compound; symmetry; system; method; remark; result; measured
KRbSnCl6; P3m1; -; DFT-PBEsol; doubtful: the cell and its end members may not have kept one structure; mixing enthalpy with respect to P-3m1 Rb2SnCl6 and P-3m1 K2SnCl6 -0.016 meV per atom; -
fluorite CdF2; -; -; DFT-HSE06; -; theoretical direct band gap 5.764 eV; smallest direct gap 8.7 eV
IrSnTe; P2_1/c; -1.5% (001) biaxial strain; PET-OMat-S (machine-learned potential); -; average volume per atom 22.7 A^3/atom; -
FeLu2Mn3; R-3m; -; DFT-PBEsol; -; average volume per atom 14.3 A^3/atom; -
SSeZr; P-3m1; -; vdW-DF3-opt2; -; theoretical band gap 0.49 eV; band gap 1.46 eV (single crystal, n-type, approximate)
AgCu2PS4; Pmn2_1; +2.4% [010] uniaxial strain; DFT-HSE06; -; theoretical direct band gap 2.535 eV; -
AsCs2SbZn2; P-6m2; -; PET-OMat-S (machine-learned potential); -; K0 24 GPa; -
Ca2GeMg2Si; Pmc2_1; -; DFT-HSE06; doubtful: the gap is so narrow that the bands may be inverted; mh* (harmonic average over directions) 0.215 m₀; -
BLaPt3; P4mm; -; DFT (LDA); -; E_form -0.90 eV/atom; -
Ge2HfO8Si; Pmmm; -; DFT-HSE06; -; theoretical direct band gap 3.377 eV; -
AsBeK2PRb2; R3m; -2% [11-20] uniaxial strain; PET-OMat-S (machine-learned potential); -; average volume per atom 35.9 A^3/atom; -
GeMgRb2Te4; I-42m; -; DFT-PBEsol; -; theoretical band gap 0.70 eV; -
zinc-blende ZnS; F-43m; -2% biaxial strain in the (110) plane; evGW0@r2SCAN; -; theoretical band gap 3.76 eV; unstrained ZnS (β, zincblende, F-43m): band gap 3.84 eV
WC-type TeZr; -; -; LDA+SOC; -; "near-Fermi-level density of states (DOS, window half-width ≈ 0.2 eV) 0.175 states/eV per atom; average Fermi velocity 2.602 10⁵ m/s"; -
AgMg2Sc; F-43m; -; MACE-MPA-0 (machine-learned potential); -; E_form -0.15 eV/atom; -
SbGaTe3; P21/m; -; r2SCAN+D3(BJ); -; lowest optical phonon frequency at Γ (imaginary shown as negative) 21.19 cm-1; -
GePt; Imm2; fixed SnGe cell; r2SCAN+SOC; -; near-Fermi-level density of states (DOS, window half-width ≈ 0.4 eV) 0.521 states/eV per atom; -
GeBiTe2Se; C2; +1% biaxial strain in the (001) plane; BEEF-vdW; -; theoretical direct band gap 0.432 eV; -
Ni3Si; Pm-3m; +2.25% shear strain between [110] and [001]; HSE12s; -; lowest optical phonon frequency at Γ (imaginary shown as negative) 190.7 cm-1; -
ordered Sn0.25Si0.75; Cmcm; -; DFT-r2SCAN; -; "GH 52.94 GPa; VRH Young's modulus 129.6 GPa; isotropic Poisson ratio (VRH) 0.224; Vickers hardness predicted by an empirical model 7.994 GPa; polycrystalline longitudinal elastic wave velocity vl 6.431 km/s"; -
Al2Au3Zn; P4/mmm; -; r2SCAN+rVV10; -; E_form -0.25 eV/atom; -
Bi4La4NiPt3; P-43m; -; DFT-PBEsol; -; E_form -0.94 eV/atom; -
Sn3SiGe4; P-43m; -; DFT (LDA); -; "near-Fermi-level density of states (DOS, window half-width ≈ 0.4 eV) 0.069 states/eV per atom; maximum phonon frequency at Γ (simulation cell) 349.1 cm-1; mixing enthalpy with respect to F-43m SiGe and F-43m SnGe 27.67 meV per atom"; -
CdSeTeZn; R3m; -; DFT (LDA); doubtful: it includes the strain energy of another functional's geometry; E_form -0.41 eV/atom; -